Crystal	Symmetry	System	Method	Result	measured
Lu2Ti2O7	C2/m	Hf substituting for Lu, 1 in 6	DFT (r2SCAN)	lattice parameter a 6.540 Å; unit-cell parameter b 9.177 Å; cell length c 5.238 Å; average bond length at the dopant site (6 nearest neighbors) 2.101 Å; volumetric strain based on volume per atom -0.935 %	-
kesterite Cu2GeTe4Zn	-	Mn replacing Ge (Mn(Ge)), 1 in 4	DFT (r2SCAN)	lattice parameter a 6.021 Å; cell length c 11.99 Å; average bond length at the dopant site (4 nearest neighbors) 2.665 Å; volumetric strain based on volume per atom -0.116 %	-
tungsten chromium boride (WCrB2)	No. 109	-	DFT (r2SCAN)	lattice parameter a 3.026 Å; cell length c 16.32 Å; ρ_calc 11.45 g/cm^3; mean nearest-neighbor separation 2.031 Å; closest atom–atom distance 1.820 Å	-
barium strontium tantalum oxide (Ba3SrTa2O9)	No. 176	-	hybrid DFT (HSE06)	lattice parameter a 6.075 Å; cell length c 15.52 Å	a = 6.078, c = 15.336 Å (diffraction)
SrCaI4	P2/m	-	r2SCAN+D3(BJ)	lattice parameter a 7.008 Å; unit-cell parameter b 4.605 Å; cell length c 8.018 Å	-
Ca3Mg4Sc	P4/mmm	Na substituting for Ca (next to 5 Ca, 8 Mg and 1 Sc), 1 in 12	DFT-PBEsol	lattice parameter a 3.732 Å; cell length c 16.11 Å; average bond length at the dopant site (14 nearest neighbors) 3.544 Å; volumetric strain based on volume per atom -0.349 %	-
Al4As3Ga2P3	No. 6	Sn replacing As (Sn(As)) (site 3 of 3), 1 in 6	DFT (r2SCAN)	lattice parameter a 6.824 Å; unit-cell parameter b 3.956 Å; cell length c 9.812 Å; average bond length at the dopant site (4 nearest neighbors) 2.583 Å; volumetric strain based on volume per atom 2.252 %	-
intermetallic Zr2V3Ru	No. 194	-	DFT (r2SCAN)	lattice parameter a 5.281 Å; cell length c 8.184 Å	-
silver copper thallium chloride (AgCuTl2Cl6)	No. 139	Ga replacing Tl (Ga(Tl)), 1 in 8	DFT-PBEsol	lattice parameter a 6.862 Å; cell length c 9.756 Å	-
BiBr4Te2	No. 2	Sb replacing Te (Sb(Te)) (site 2 of 2), 1 in 8	r2SCAN+D3(BJ)	lattice parameter a 7.257 Å; unit-cell parameter b 7.787 Å; cell length c 9.268 Å; volumetric strain based on volume per atom 1.404 %	-
Ag2S2SeTe	No. 36	P replacing Se (P(Se)), 1 in 4	DFT (r2SCAN)	lattice parameter a 11.23 Å; unit-cell parameter b 8.538 Å; cell length c 6.573 Å; average bond length at the dopant site (3 nearest neighbors) 2.425 Å; volumetric strain based on volume per atom -2.509 %	-
AgCuGeHgTe4	No. 82	Ga replacing Ge (Ga(Ge)), 1 in 4	DFT (r2SCAN)	lattice parameter a 6.289 Å; cell length c 12.26 Å; average bond length at the dopant site (4 nearest neighbors) 2.636 Å; volumetric strain based on volume per atom -0.334 %	-